{"formula": "CaAl", "sg": "P21/m", "xc": "DFT-r2SCAN", "volume [Å³/atom]": 27}
{"formula": "Cu3PSe4", "sg": "Pmn21", "xc": "DFT-r2SCAN", "m*_DOS,e [mₑ]": 0.11, "m*_e along the lightest axis [mₑ]": 0.11, "m*_e along the heaviest axis [mₑ]": 0.16, "vertical energy gap from the conduction band edge to the next band up [eV]": 0.45, "hole density-of-states effective mass [mₑ]": 0.87, "m_h* along the lightest direction [mₑ]": 0.35}
{"formula": "Ca4Al8TeSe15", "sg": "P2", "xc": "DFT-r2SCAN", "density [g/cm^3]": 3.87, "E_coh per atom [eV/atom]": 4.13}
{"formula": "Th3In5", "sg": "Cmcm", "xc": "DFT-r2SCAN", "magnetic moment per atom [μ_B/atom]": 0.0}
{"formula": "O1 Sb2 Sr4", "sg": "I4mm, No. 107", "xc": "DFT-r2SCAN", "magnetic moment per atom [μ_B/atom]": 0.0}
{"formula": "O16 P4 Sr7 Ti9", "sg": "P4/mmm, No. 123", "xc": "DFT-r2SCAN", "ω_p,min over all directions [eV]": 0.35, "intraband plasma frequency maximised over crystal directions [eV]": 2.51, "Fermi velocity (RMS average) [10⁵ m/s]": 2.71, "ρλ product [10⁻¹⁶ Ω m²]": 34.2, "ρ_0λ along the optimal transport axis [10⁻¹⁶ Ω m²]": 23.3, "resistivity scaling figure of merit ρ_0 × λ (worst axis) [10⁻¹⁶ Ω m²]": 589.1}
{"formula": "Al1 Br4 Cd1", "sg": "P-3, No. 147", "case": "window: 120 400", "xc": "DFT (LDA)", "Raman shift of the strongest line from 120 to 400 cm⁻¹ [cm-1]": 204, "differential Raman cross-section per unit volume of the most intense peak between 120 and 400 cm⁻¹ [10⁻⁹ per cm and steradian]": 243.4, "combined scattering efficiency of all Raman peaks from 120 to 400 cm⁻¹ (longitudinal optical phonons omitted) [10⁻⁹ per cm and steradian]": 343.7, "integrated intensity of the strongest Raman peak between 120 and 400 cm⁻¹ relative to the whole spectrum [%]": 13, "ω_max(Γ) without LO-TO splitting [cm-1]": 441}
{"formula": "BiPS4", "sg": "P-1", "xc": "r2SCAN+D4", "volume [Å³/atom]": 25, "measured": "BiPS4 (Ibca): volume 24.13 Å³/atom (diffraction)"}
{"formula": "Nb1 O6 Sb1 Ti1", "sg": "C2, No. 5", "case": "gap: G0W0, wavelength: 589, thickness: 500", "xc": "r2SCAN with independent particles and G0W0's gap, at 589 nm", "refractive index n at 589 nm (below the direct band gap)": 2.39, "optical birefringence at λ = 589 nm (provided ħω is below the direct bandgap)": 0.096}
{"formula": "F5 Rb1 Ti1", "sg": "C2/m, No. 12", "xc": "DFT-r2SCAN", "remark": "without LO-TO splitting", "top zone-centre optical mode [cm-1]": 640}
{"formula": "Ag1 Na1 O6 Ta2", "sg": "R3, No. 146", "case": "gap: HSE06, wavelength: 1310, thickness: 500", "xc": "an independent-particle absorption spectrum (r2SCAN, shifted to HSE06's gap)", "calculated absorption onset relative to the band gap [eV]": 0.11, "polarization anisotropy of the absorption onset [eV]": 0.05, "abs. coeff. (1310 nm) [per μm]": 0.00, "photovoltaic efficiency limit for an absorber thickness of 500 nm [%]": 0.4, "index of refraction at 1310 nm": 2.18, "Δn(1310 nm)": 0.012}
{"formula": "C2 I1 La2", "sg": "Pnma, No. 62", "xc": "DFT-r2SCAN", "formation enthalpy [eV/atom]": -0.9}